DFT results

DFT (PBEsol) run on Cr1 Ir2 in I4/mmm, using the CrPt2 cell parameters finished: net magnetization = 0.00 Bohr magnetons per atom
r2SCAN+SOC run on Al3 Hf2 Ru1 in P63/mmc, +3.6% [11-20] uniaxial strain finished: density of electronic states g(E) within roughly 0.4 eV on either side of the Fermi level = 0.678 states/eV per atom, elastic strain energy = 13.35 meV per atom, uniaxial stress (tension positive) = 7.105 GPa
DFT (PBEsol) run on Co4 Mn2 Pt3 in C2/m finished: shortest Pt nearest-neighbour distance = 2.565 Å, maximum first-shell Pt–neighbour separation r_max = 2.701 Å
DFT (r2SCAN) run on Co1 Fe6 Ni5 in P2/m, at p = 9 GPa finished: density of electronic states g(E) within roughly 0.4 eV on either side of the Fermi level = 0.628 states/eV per atom, spin polarization ratio near the Fermi energy = -57.42 %, largest on-site spin moment = 2.786 Bohr magnetons
DFT (PBEsol) run on NiAgAl3 in Cm, on the lattice of NiAgIr3 finished: density of electronic states g(E) within roughly 0.2 eV on either side of the Fermi level = 0.395 states/eV per atom
hybrid DFT (HSE06) run on Cd1 In1 Na1 S4 Zn1 in P1, P1 ordering, 80% unlike pairs finished: ΔE relative to the Cm configuration = 9.241 meV per atom
DFT (PBEsol) run on BiTaO4 in Pnna finished: calculated VBM–CBM gap = 3.00 eV; vs observed: BiTaO4 (phase not stated): band gap = 2.6 eV
rVV10 run on Ag1 Br1 Pb1 S1 in P4/nmm finished: calculated VBM–CBM gap = 0.00 eV
DFT (LDA) run on Au6 Pd1 Sn1 in I4/mmm finished: V/N = 17.0 Å^3/atom
DFT (r2SCAN) run on Al2 Ga2 N1 P3 in Cm, +1% isotropic strain within the (100) plane finished: V/N = 17.8 Å^3/atom
HLE16 run on Hf1 Pb1 Se3 in Pm-3m (remark: doubtful) finished: mh* (harmonic average over directions) = 0.807 m₀
rev-vdW-DF2 run on Ge3 S1 Se2 in Amm2, -0.8% isotropic strain within the (001) plane finished: V/N = 22.8 Å^3/atom
DFT (r2SCAN) run on Ca3 Cu1 Rh1 in P21/m finished: V/N = 24.7 Å^3/atom
CHGNet 0.3.0+D3(BJ) (machine-learned potential) run on Ag1 Ga1 P2 Se6 in P-31c finished: V/N = 21.7 Å^3/atom; vs observed: volume = 23.44 Å³/atom (diffraction)
DFT (r2SCAN) run on Cd7HgS7Se in R3m finished: E_form = -0.72 eV per atom
TASK run on Al3 Ga1 P3 Sb1 in R3m finished: calculated VBM–CBM gap = 1.39 eV
MS-B86bl run on As3 Pb1 Pd4 Sr2 in P-4m2, -0.75% isotropic strain within the (110) plane finished: calculated VBM–CBM gap = 0.00 eV
evGW@r2SCAN run on Al1 As1 Hf2 Ni2 in I-42d, +2% [001] uniaxial strain, lateral dimensions fixed finished: calculated minimum direct band gap = 1.136 eV
SevenNet-l3i5 (machine-learned potential) run on C6 Cr1 Si4 W1 in P3m1, +1.6% isotropic strain within the (0001) plane finished: elastic strain energy = 6.349 meV per atom, avg. in-plane stress (+ = tension) = 5.670 GPa
GFN1-xTB (tight binding) run on moissanite-6H (carborundum), strained +3.6% in shear between [11-20] and [1-100] finished: effective mass of electrons = 0.61 m₀; vs observed: unstrained SiC (6H, P63mc): electron mass = 0.61 m_e
PET-OMat-S (machine-learned potential) run on Al3 Co1 Cu3 in R3m finished: V/N = 13.0 Å^3/atom
DFT (PBEsol) run on Au1 Cs1 S3 U1 in Cmcm finished: E_form = -1.10 eV per atom
SevenNet-0 (machine-learned potential) run on As4 Co3 La2 Mn1 in P-4m2 finished: incompressibility = 103 GPa
HSE12 run on Au4 Ti1 in I4/m finished: V/N = 16.8 Å^3/atom
rVV10 run on Co1 Fe1 Pd6 in P4/mmm, -1.5% isotropic strain within the (001) plane finished: elastic strain energy = 3.858 meV per atom, avg. in-plane stress (+ = tension) = -2.700 GPa
vdW-DF-cx run on Ti2ZnN MAX phase, (0001) biaxial strain, ε∥ = +2%, ε⊥ = 0 finished: density of electronic states g(E) within roughly 0.2 eV on either side of the Fermi level = 0.501 states/eV per atom
hybrid DFT (HSE06) run on kesterite Cu2ZnSiS4 in I-4, on the lattice of Cu2ZnGeS4 finished: calculated minimum direct band gap = 2.819 eV, mh* (harmonic average over directions) = 1.207 m₀, shear modulus (VRH average) = 35.71 GPa, Hill Young's modulus EH = 90.89 GPa, elastic constant C11 = 96.38 GPa, elastic constant C12 = 48.17 GPa; vs observed: unstrained Cu2ZnSiS4 (wurtz-stannite, Pmn21): smallest direct gap = 3.48 eV (single crystal, E parallel to c, extrapolated to 0 K, piezoreflectance)
DFT (r2SCAN) run on La2Ru3Pd4 in Fmmm finished: density = 10.13 g cm⁻³, average nearest-neighbor distance ⟨dNN⟩ = 2.741 Å, cell parameter a = 5.123 Å, b lattice parameter = 9.310 Å, unit-cell edge length c = 13.84 Å, mean distance between the ruthenium site and the 8 closest atoms = 2.695 Å
PBEsol+DMFT run on Mo1 N2 V3 in P3m1 finished: max. long-lived d moment (PM state) = 0.175 Bohr magnetons, maximum short-time (τ = 0) d-shell moment = 1.813 Bohr magnetons, quasiparticle mass renormalization = 1.267
MACE-MPA-0 (machine-learned potential) run on Mo3 Ta3 W2 in Pmmm, -1% isotropic strain within the (001) plane finished: V/N = 16.4 Å^3/atom
DFT (PBEsol) run on Ag4 Cu10 Ni1 Pt1 in Pm finished: calculated VBM–CBM gap = 0.00 eV
HLE17 run on wolframite-type InVO4 in P2/c (remark: doubtful) finished: effective mass of electrons = 3.08 m₀